{"compound": "MgZnO2", "space_group": "R3m", "system": "(11-20) surface, 8.2 Å film", "measured": "MgZnO2 (alloy, P63mc): band gap 4.5 eV (film)", "method": "HSEsol", "calculated direct gap E_g,dir [eV]": 3.553}
{"compound": "ordered As2S1.5Se1.5", "space_group": "#8", "method": "PBEsol+D3(BJ)", "calculated direct gap E_g,dir [eV]": 0.814}
{"compound": "zincblende GaN (110) surface", "space_group": "#216", "system": "film thickness 9.7 Å", "measured": "bulk GaN (zincblende, F-43m): band gap 3.24 eV (300 K, direct)", "method": "PBE0@PBE", "calculated direct gap E_g,dir [eV]": 3.317}
{"compound": "N2 Na3 O6 P1 (010) surface", "space_group": "#44", "system": "film thickness 5.2 Å", "method": "HSE06@PBE", "calculated direct gap E_g,dir [eV]": 4.374}
{"compound": "SnC", "space_group": "P63mc", "method": "r2SCAN", "calculated direct gap E_g,dir [eV]": 1.164}
{"compound": "Sn3PtSe8", "space_group": "C2/m", "method": "rev-vdW-DF2", "calculated direct gap E_g,dir [eV]": 0.746}
{"compound": "hexagonal antiperovskite Ba3NSb (11-20) surface", "space_group": "#194", "system": "film thickness 11.4 Å", "method": "RPBE", "calculated direct gap E_g,dir [eV]": 0.693}
{"compound": "ordered Sn0.5Si0.5O2 (110) surface", "space_group": "#20", "system": "film thickness 10.2 Å", "method": "PBEsol", "calculated direct gap E_g,dir [eV]": 2.764}
{"compound": "In2PAs", "space_group": "Pmn21", "system": "(100) surface, 8.6 Å film", "method": "HSE06", "calculated direct gap E_g,dir [eV]": 1.645}
{"compound": "Hg2 Mg1 S2 Se1 (11-20) surface", "space_group": "#156", "system": "film thickness 8.5 Å", "method": "HSE06@PBE", "calculated direct gap E_g,dir [eV]": 2.033}
{"compound": "Sc2AlN3", "system": "(10-10) film, about 8 Å thick ({211} on the underlying cubic axes), with Ga for the outermost Sc", "method": "HSE06", "calculated direct gap E_g,dir [eV]": 0.972}
{"compound": "Cs2 F1 H1 (11-20) surface", "space_group": "#166", "system": "film thickness 4.3 Å", "method": "HSE06@PBE", "calculated direct gap E_g,dir [eV]": 3.223}